cuprous chromite (space group C2/m) was studied in DFT (PBE), where its mean Cu-site bond distance (CN = 6) equals 2.591 Å.
HfNbGe2O8 (space group I-4) was studied in MACE-MPA-0 (machine-learned potential) (remark: without LO-TO splitting), where its highest phonon wavenumber at q = 0 (without LO–TO splitting) equals 680 cm⁻¹.
Mn2Nb2ScTa (space group Imm2) (-3% biaxial strain in the (001) plane) was studied in RPBE, where its calculated VBM–CBM gap equals 0.00 eV.
Within RPBE+D3, BiCdLi (space group P4/nmm) (on the lattice of MgLiBi) is found to have a DOS within ~0.2 eV of E_F of 0.309 states/eV per atom.
Within DFT (PBEsol), a sheet of Mo2S3Se (+1.2% biaxial strain in its plane) (remark: doubtful) is found to have an ionization potential (IP) of 5.98 eV.
Within rev-vdW-DF2, Mo2SeTe3 (space group Imm2) is found to have a V/N of 24.2 A^3/atom.
Within GFN1-xTB (tight binding), MoS8W3 (space group Pmm2) is found to have a V/N of 17.2 A^3/atom.
Within PET-OMAD-S (machine-learned potential), MoN6Zr5 (space group P-6m2) is found to have a polycrystalline shear modulus in the Voigt-Reuss-Hill approximation of 129.2 GPa, an E_VRH of 329.6 GPa, a C11 of 421.8 GPa, a C12 of 154.5 GPa, a C13 of 158.5 GPa and a C33 of 418.6 GPa.
Within DFT (PBE), zirconium germanate (space group P-4m2) is found to have a calculated VBM–CBM gap of 1.14 eV.
Ge2HfTi (space group Pmma) was studied in AM05, where its calculated VBM–CBM gap equals 0.00 eV.
Measurements on S (Fddd) find a highest zone-centre phonon of 476.8 cm⁻¹ (vibrational spectroscopy below 20 K). sulfur (space group P3121) was studied in DFT (PBEsol) (remark: without LO-TO splitting), where its highest phonon wavenumber at q = 0 (without LO–TO splitting) equals 473 cm⁻¹.
LaAu (space group Cmcm) (+1% biaxial strain in the (001) plane, other dimensions held) was studied in r2SCAN meta-GGA, where its average nearest-neighbor distance ⟨d_NN⟩ equals 3.170 Å, its shortest La nearest-neighbour distance equals 3.188 Å and its largest La–ligand distance in the first coordination shell equals 3.274 Å.
SeTe2Zn3 (space group P3m1) was studied in RPBE, where its calculated VBM–CBM gap equals 0.87 eV.
Si2TaTi (space group Cmmm) was studied in r2SCAN meta-GGA, where its DOS within ~0.2 eV of E_F equals 0.473 states/eV per atom.
BN (space group P-6m2) (-3% biaxial strain in the (0001) plane) was studied in GFN1-xTB (tight binding), where its E_strain equals 61.32 meV atom⁻¹ and its mean in-plane stress σ_∥ (positive = tensile) equals -38.00 GPa.
Within DFT (PBEsol), LuO3Sc (space group P3m1) (+0.8% biaxial strain in the (0001) plane) is found to have a V/N of 11.6 A^3/atom.